Simulation summary

Calculations on cubic InRh2Mg (space group Fm-3m) with SG4 yield a near-Fermi-level density of states (DOS, window half-width ≈ 0.2 eV) of 0.332 states/eV per atom and a mean Fermi speed of 6.927 10⁵ m/s.
Calculations on hexagonal CaBaOSe (space group P63mc) (on the lattice of BaCaOS) with HSE06 yield a computed minimum direct band gap of 4.140 eV.
Calculations on tetragonal AlInNi2Pt2Ti2 (space group P-4m2) (+0.5% uniaxial strain along [001]) with SevenNet-0 (machine-learned potential) yield a lowest optical-branch frequency at the BZ center (negative for an imaginary mode) of -51.98 cm-1.
With optB88-vdW, we obtain for monoclinic Au2SiS3 (space group Cc) a formation energy of -0.33 eV per atom.
Calculations on trigonal YLaCN2O2 (space group P3m1) (at 10 GPa) with HSE06 yield a computed band gap of 5.21 eV.
Calculations on hexagonal Sn2MgFe3 (space group P6/mmm) with HSE12s yield a computed band gap of 0.00 eV.
With r2SCAN+rVV10, we obtain for rhombohedral PtCuF6 (space group R-3) a near-Fermi-level density of states (DOS, window half-width ≈ 0.2 eV) of 0.651 states/eV per atom, a near-EF spin polarization of -100 % and a largest local spin magnetic moment μ_spin of 0.788 μB.
Calculations on trigonal Sc6O (space group P-31m) (at 0.5 GPa) with r2SCAN yield a computed band gap of 0.00 eV.
Calculations on CaLaAgSeTe2 (space group Cmcm) with HSE06 yield a lowest optical-branch frequency at the BZ center (negative for an imaginary mode) of 39.56 cm-1.
Calculations on monoclinic Sn2Si3Ge3 (space group Cm) with PET-OMat-S (machine-learned potential) yield a vL (polycrystal) of 4.971 km/s, a polycrystalline transverse sound velocity of 2.956 km/s and a Debye temperature from elastic wave velocities of 333.0 K.
Calculations on Ca2LaNbO6 (space group C2/m) with PBEsol (remark: without LO-TO splitting) yield a highest-frequency Γ mode without LO–TO splitting of 743 cm-1.
With r2SCAN, we obtain for cubic GaIn2NaF6 (space group Fm-3m) an effective mass of electrons of 0.47 m₀.
Calculations on MgZnSi (space group F-43m) with GAM yield a bulk modulus B of 66 GPa.
Calculations on rhombohedral LuNa3I6 (space group R3) with HSE06 yield a calculated density of 4.265 g/cm³, an average nearest-neighbor distance of 3.054 Å, a lattice constant a of 7.940 Å, a lattice constant c of 21.51 Å and a mean I-site bond distance (CN = 4) of 3.183 Å.
With LDA, we obtain for monoclinic NbTa2CN2 (space group Cm) (remark: doubtful: it includes the strain energy of another functional's geometry) a formation energy of -1.33 eV per atom.
With HISS, we obtain for Zr3Sc3Ru2Rh4 (space group I4/mmm) a computed band gap of 0.00 eV.
Calculations on rhombohedral Sn2ZrN4 (space group R3m) with r2SCAN (remark: without LO-TO splitting) yield a highest-frequency Γ mode without LO–TO splitting of 782 cm-1.
Calculations on monoclinic BiO2 (space group C2/c) (-2.4% uniaxial strain along [100]) with HSE06 (remark: doubtful: this method may have relaxed the cell to another structure than the given one) yield a computed minimum direct band gap of 2.720 eV. In the lab, unstrained BiO2 (C2/c) shows an optical gap of 2.0 eV (at an unstated temperature).
With PET-OMat-S (machine-learned potential), we obtain for tetragonal ZnNb2Sc (space group P4/mmm) a formation energy of 0.00 eV per atom.
Calculations on orthorhombic In4AsSb3 (space group Amm2) with MS-PBEl yield a volume of 33.9 Å3/atom.
Calculations on rhombohedral Pt2CsSe3 (space group R-3m) with HSE06 yield a computed minimum direct band gap of 1.778 eV.
With optB88-vdW, we obtain for corundum V2O3 (space group R-3c) a near-Fermi-level density of states (DOS, window half-width ≈ 0.2 eV) of 0.292 states/eV per atom, a near-EF spin polarization of 29.59 % and a largest local spin magnetic moment μ_spin of 1.025 μB. Experimentally, it has an ordered moment of 1.2 μB (for V).
With r2SCAN, we obtain for monoclinic Zn4SSe3 (space group Cm) (-1% biaxial strain in the (001) plane) a largest S–ligand distance in the first coordination shell of 2.361 Å and a perpendicular strain ε⊥ along the (001) normal of 0.981 %.
With r2SCAN, we obtain for La3TaO7 (space group C2221) a lowest optical-branch frequency at the BZ center (negative for an imaginary mode) of 21.31 cm-1.